Calculated properties

| Compound | Symmetry | Theory | Atomic volume [Å³ per atom] | experiment |
|---|---|---|---|---|
| Ta4RuC4 | I4/m | r2SCAN | 11.9 | - |
| HfO25SbTa7Te | Amm2 | HSE06 | 13.7 | - |
| YInBi2 intermetallic | P21/m | r2SCAN+rVV10 | 29.0 | - |
| zinc nickel oxide Zn4NiO5 | P1 | r2SCAN+U | 11.8 | - |
| C8CaMo2Sc3V2 | P3m1 | PBEsol | 11.0 | - |
| MoTeSe | R3m | optB88-vdW | 23.5 | - |
| CuGe2P3 | Imm2 | HSE06 | 19.2 | - |
| dolomite-type B2BaO6Ti | R-3 | r2SCAN | 12.0 | volume = 11.92 Å³/atom (diffraction) |
| cesium magnesium hydride CsMgH3 | P63/mmc | r2SCAN | 17.0 | - |
| F4Mg15NO14Ti2 | P-3m1 | r2SCAN | 9.8 | - |
| Cd2GeTe4 | I-4 | r2SCAN+rVV10 | 32.8 | - |
| tin oxide Sn23O44 | P2/m | r2SCAN | 13.3 | - |
| Ru2ZnIn4Sn | P42/m | HSE06 | 21.5 | - |
| tantalum selenide TaSe3 | P21/m | optB86b-vdW | 21.7 | - |
| TaNbMoSi6 | P2 | r2SCAN | 14.1 | - |
| AsBiSSeTe | R3m | rev-vdW-DF2 | 26.6 | - |
| cobalt zinc silicide Co3ZnSi2 | P4/mmm | r2SCAN | 10.8 | - |
| β-Ga2O3 | C2/m | HSE06 | 10.5 | volume = 10.44 Å³/atom (273 K, diffraction) |
| Cs2AgF4 | Cmce | r2SCAN | 21.3 | Cs2AgF4 (I4/mmm): volume = 21.27 Å³/atom (diffraction) |
| magnesium nickel manganese fluoride MgNiMnF6 | P-421m | r2SCAN+U | 11.7 | - |
| NbSI2 | P1 | r2SCAN+rVV10 | 31.0 | - |
| Na4CaBi2 intermetallic | I-42d | HSE06+D3 | 28.1 | - |
| half-Heusler MgAuSn | F-43m | PBEsol | 22.1 | volume = 21.95 Å³/atom (diffraction) |
| ordered TiGe1.5Si0.5 | Pmma | r2SCAN | 15.6 | - |